r2SCAN meta-GGA predicts that La₆ZnSnC₂ (P4/mmm) has an electronic DOS in a window of about ±0.2 eV centered on the Fermi energy of 0.828 states/eV per atom.

GGA-PBE gives potassium tungstate (Fd-3m) a mass density of 4.228 g/cm3, an average nearest-neighbor distance of 2.073 Å, an a-axis length of 10.08 Å and a mean distance between the potassium site and the 6 closest atoms of 2.760 Å. As measured, K2WO4 (monoclinic, C2/m) has a density of 4.208 g/cm³.

GGA-PBE predicts that wurtzite aluminum antimonide has an atomic volume of 30.1 Å³/atom. Measurements on AlSb (F-43m) find a volume of 28.86 Å³/atom (diffraction).

GGA-PBEsol predicts that Ca₂TiVO₆ (P4/mmm) (1.5 GPa) has an a-axis length of 3.787 Å, a lattice parameter c of 7.594 Å, a mass density of 4.193 g/cm3, an average nearest-neighbor distance of 2.043 Å, a shortest Ti nearest-neighbour distance of 1.893 Å and a maximum distance from Ti to its first-shell neighbors of 1.927 Å.

GGA-PBEsol predicts that Ge₃ZrPtS₇ (I4mm) has a mass density of 4.574 g/cm3, an average nearest-neighbor distance of 2.369 Å, an a-axis length of 4.503 Å, a lattice parameter c of 26.09 Å and an average Ge-site bond length (first coordination sphere) of 2.841 Å.

TPSS predicts that WTi₄C₅ (R-3m) ([0001] axis strained uniaxially by +3.6%) has an electronic DOS in a window of about ±0.2 eV centered on the Fermi energy of 0.213 states/eV per atom.

GGA-PBEsol predicts that Ti₄MoN₅ (C2/m) (under biaxial strain of -1% in the (001) plane) has an a-axis length of 9.825 Å, a b of 2.938 Å, a lattice parameter c of 7.397 Å, a mass density of 6.402 g/cm3, an average nearest-neighbor distance of 2.070 Å and a shortest Ti nearest-neighbour distance of 2.053 Å.

PBE0@PBE predicts that demicheleite-(Cl) (bismuth sulfochloride) has a computed min. direct gap of 3.281 eV. In experiments on it, the band gap is 1.89 eV (experimental value quoted from Springer Materials).

RPBE predicts that Ag₃Cu₃Pb₂ (Pmm2) has a computed electronic band gap of 0.00 eV.

GGA-PBE predicts that Li2TaSbO6 (R-3) (remark: without LO-TO splitting) has a highest-frequency Γ mode without LO–TO splitting of 823 cm⁻¹.

TPSS gives Co₂NiIn (I4/mmm) an electronic DOS in a window of about ±0.2 eV centered on the Fermi energy of 1.123 states/eV per atom, an average electron speed at the Fermi level of 2.558 10⁵ m/s, a DOS spin polarization near EF of -70.58 % and a maximum atom-resolved spin moment of 1.410 Bohr magnetons.

r2SCAN meta-GGA predicts that a 2D form of zirconium disulfide (uniaxial ε = -0.75% along the shortest lattice translation) has an ionization potential of 6.76 eV.

GGA-PBEsol predicts that PbZnSb₄O₁₂ (P-31m) has an atomic volume of 13.0 Å³/atom.

PBE+D3(BJ) predicts that ZrBr (R-3m) (+1.6% biaxial strain in the (0001) plane) (remark: doubtful) has an electronic DOS in a window of about ±0.2 eV centered on the Fermi energy of 0.178 states/eV per atom.

PW91 gives a 2D form of ordered NbSe₁.₅Te₀.₅ (in-plane εxx = εyy = +3%) an electronic DOS in a window of about ±0.2 eV centered on the Fermi energy of 0.870 states/eV per atom.

rev-vdW-DF2 predicts that ordered Sn₀.₆₂₅Ge₀.₃₇₅O (Cm) (0.5 GPa) has an electron effective mass m* of 0.38 m_e.

MACE-MPA-0 (machine-learned potential) gives LiAuS (Fddd) a formation enthalpy of -0.73 eV atom⁻¹.

rSCAN predicts that cubic SrHfO3 (Pm-3m) has an atomic volume of 13.8 Å³/atom.

r²SCAN+rVV10 predicts that Co3Ni2Si10 (R-3m) (-3% uniaxial strain along [1-100], other dimensions held) has an electronic DOS in a window of about ±0.4 eV centered on the Fermi energy of 0.202 states/eV per atom.

PBE+D3(BJ) gives Sn3GeS2Se6 (P-3m1) a formation enthalpy of -0.34 eV atom⁻¹.

DFT-LDA gives YScInN₃ (P3m1) (remark: doubtful: it includes the strain energy of another functional's geometry) a formation enthalpy of -1.42 eV atom⁻¹.

WC predicts that ordered W₀.₂₅Mo₀.₇₅ (P-1) has an electronic DOS in a window of about ±0.4 eV centered on the Fermi energy of 0.612 states/eV per atom.

GGA-PBE predicts that Cd₂MgMoO₆ (I4/m) has a lowest zone-center optical phonon frequency (negative if imaginary) of -154.3 cm⁻¹, a mean clamped-ion dielectric constant of 6.706 and a long-wavelength index of refraction (isotropic average) of 2.590.

r2SCAN meta-GGA predicts that SnWO₅ (Pm) (under biaxial strain of +0.75% in the (010) plane) (remark: doubtful) has a hole effective mass (harmonic mean over directions) of 2.053 m_e.